First-principles data

HSE06+BSE predicts that LiMgAlO3 (space group Imm2) has a binding energy of the lowest zero-momentum exciton of 0.678 eV, an E_opt (first bright exciton) of 6.414 eV and an index of refraction n at a wavelength of 589 nm accounting for electron-hole attraction of 1.774.
PET-MAD-S 1.6 (machine-learned potential) predicts that cubic Ir2Na (space group Fd-3m, #227) has a G_VRH of 46.11 GPa, a polycrystalline Young's modulus (Hill) of 125.4 GPa, a single-crystal elastic constant C11 of 189.3 GPa, a single-crystal elastic constant C12 of 129.2 GPa, a single-crystal elastic constant C44 of 61.47 GPa and a Poisson's ratio (Hill) of 0.360.
DFT (PBEsol) gives trigonal ordered MgS0.5Te0.5 (space group P3m1, #156) (at p = 4 GPa) a computed band gap E_g of 1.58 eV.
MACE-MPA-0 (machine-learned potential) predicts that triclinic Au2CuGa3Sn3Zr3 (space group P-1, #2) has a formation energy of -0.41 eV/atom.
SevenNet-l3i5 (machine-learned potential) gives tetragonal ordered MgGe0.5Si0.5As2 (space group I-4, #82) a formation energy of -0.30 eV/atom.
HSE06 hybrid DFT gives RbLi2InBrCl5 (space group P1) (remark: doubtful: it includes the strain energy of another functional's geometry) a mixing energy relative to RbLi2InCl6 and RbLi2InBr6 in the R-3 structure of 0.694 meV per atom.
PET-MAD-S 1.6 (machine-learned potential) predicts that rhombohedral ordered Cd0.8Hg0.2Te (space group R3m, #160) has an average volume per atom of 35.3 Å3/atom.
HSE06 hybrid DFT gives C15 Cr2Nb (space group Fd-3m, #227) a computed band gap E_g of 0.00 eV.
DFT (PBEsol) predicts that tetragonal Sc2Te (space group I4/mmm, #139) ((001) biaxial strain, ε = -1.5%) has an average DOS within approximately ±0.2 eV of the Fermi level of 0.868 states/eV per atom, an elastic strain energy of 4.199 meV per atom and an average in-plane stress (σ_xx + σ_yy)/2 (tensile > 0) of -2.205 GPa.
r2SCAN meta-GGA predicts that hexagonal MgS (space group P6_3mc, #186) has an average volume per atom of 22.6 Å3/atom. As measured, MgS (Fm-3m) has a volume of 17.61 Å³/atom (diffraction).
r2SCAN meta-GGA predicts that monoclinic AuGa2Mg4Pt3 (space group C2, #5) has an average volume per atom of 17.7 Å3/atom.
PET-OMAD-S (machine-learned potential) gives monoclinic LiNaSe3Zr (space group C2/m, #12) a bulk modulus B_0 of 39 GPa.